Computed values

Formula; Space group; System; Method; Remark; Result; experiment
bismuth ruthenium aluminum oxide Bi2RuAlO6; #225; 2 GPa; DFT-PBEsol; doubtful; maximum spin magnetic moment on a single atom 0.399 μB; -
GeCrTe3; R-3; +2% biaxial strain in the (0001) plane; PBE+D3(BJ); -; "maximum spin magnetic moment on a single atom 2.818 μB; strain energy Es 6.150 meV/atom; mean in-plane normal stress in the tension-positive convention 1.946 GPa"; unstrained GeCrTe3 (layered van der Waals crystal, ferromagnetic, R-3): ordered moment = 3 μB (single crystal, for Cr, 10 K, magnetization)
sodium manganese vanadium fluoride NaMnVF6; #102; (001)-plane biaxial strain: +1%; LAK; -; maximum spin magnetic moment on a single atom 4.603 μB; -
scandium zinc chromium oxide ScZn2CrO5; #194; -; PBE+U; -; maximum spin magnetic moment on a single atom 3.020 μB; -